Calculated properties

Mg3ZnO4 (R-3m, rhombohedral), at 9 GPa by SevenNet-l3i5 (machine-learned potential) → cell volume per atom 9 Å3/atom
CoIrNi2Si8 (R-3m, rhombohedral), +1% uniaxial strain along [0001] by PET-OMAD-S (machine-learned potential) → cell volume per atom 13 Å3/atom
pre-perovskite PbTiO3, +1% uniaxial strain along [001] by PBE → cell volume per atom 15 Å3/atom [lab value: unstrained PbTiO3 (I4/m): volume = 14.65 Å³/atom (293 K, diffraction)]
Hf3Zr2S5Te5 (P3m1, trigonal), +1.5% biaxial strain in the (0001) plane by r2SCAN+D3(BJ) → cell volume per atom 27 Å3/atom
TaN (P63mc, hexagonal) by PET-OMAD-S (machine-learned potential) → cell volume per atom 13 Å3/atom [lab value: TaN (P6/mmm): volume = 11.31 Å³/atom (diffraction)]
KAlZr2O6 (Fm-3m, cubic) by r2SCAN → cell volume per atom 14 Å3/atom
Ba2SrSn3O9 (Cmmm, orthorhombic) by rigid-ion Morse (force field) → cell volume per atom 14 Å3/atom
AlBN2 (P3m1, trigonal), -2.4% biaxial strain in the (0001) plane by SevenNet-l3i5 (machine-learned potential) → cell volume per atom 8 Å3/atom
InS (P63/mmc) by PBE+D3(BJ) → cell volume per atom 26 Å3/atom [lab value: InS (Pnnm): volume = 23.29 Å³/atom (diffraction)]
InGaAlSb3 (P3m1, trigonal), -3.6% biaxial strain in the (0001) plane by AM05 → cell volume per atom 29 Å3/atom
NbRu2IrO8 (Imm2, orthorhombic), at 2.5 GPa by r2SCAN → cell volume per atom 11 Å3/atom
GeC (Pmma) by r2SCAN → cell volume per atom 12 Å3/atom